Computed values

monoclinic Ti2Pt2S3Se5 (space group Pm), uniaxially strained by +2.25% along [001]
functional: r2SCAN+D3(BJ)
minimum optical phonon frequency ω_min at the Γ point (imaginary modes negative): -66.16 1/cm

BaAgBiSe3 (space group P21/m)
functional: SCAN+rVV10
conduction-band effective mass: 0.29 m_e

Cs2Cd2SSe2 (space group C2/m), +2% biaxial strain in the (100) plane
functional: evGW@r2SCAN
calculated band-gap energy: 2.98 eV

tetragonal Mo2RuAg (space group P4mm)
functional: optB88-vdW
DOS within ~0.2 eV of EF: 0.947 states/eV per atom
Fermi velocity averaged over the Fermi surface: 2.739 10⁵ m/s

orthorhombic Rb2NaAgTiSe4 (space group C222)
functional: GGA-PBEsol
conduction-band effective mass: 1.19 m_e

tetragonal CrRh4 (space group I4/m)
functional: AM05
formation energy per atom: -0.05 eV per atom

δ-AuSn (space group P63/mmc), +1% uniaxial strain along [11-20], other dimensions held
functional: HSE06 hybrid DFT
remark: without LO-TO splitting
highest optical phonon frequency at Γ: 157 1/cm

α-cristobalite GeO2, biaxially strained by +3% in the (110) plane
functional: PET-OMAD-S (machine-learned potential)
V/N: 15.5 Å³ per atom
lab value: unstrained GeO2 (P42/mnm): volume 9.23 Å³/atom (diffraction)